DFT results

barium indium niobium oxide (Ba₂InNbO₆) (space group P4/mmm), biaxially strained by +3% in the (001) plane, cell otherwise fixed by r2SCAN (remark: doubtful) => hole mass (harmonic mean over directions) 0.691 m_e
IrPb intermetallic (space group R3̄m) by r2SCAN => volume 20 Å³ per atom [measured: IrPb (P63/mmc): volume = 19.21 Å³/atom (diffraction)]
K1 O3 Sb1 (space group R3̄) by PBE => calculated band gap 2.6 eV
ordered SnSi₀.₅Ge₁.₅N₄ (space group Cm) by AM05 => calculated smallest direct gap 0.857 eV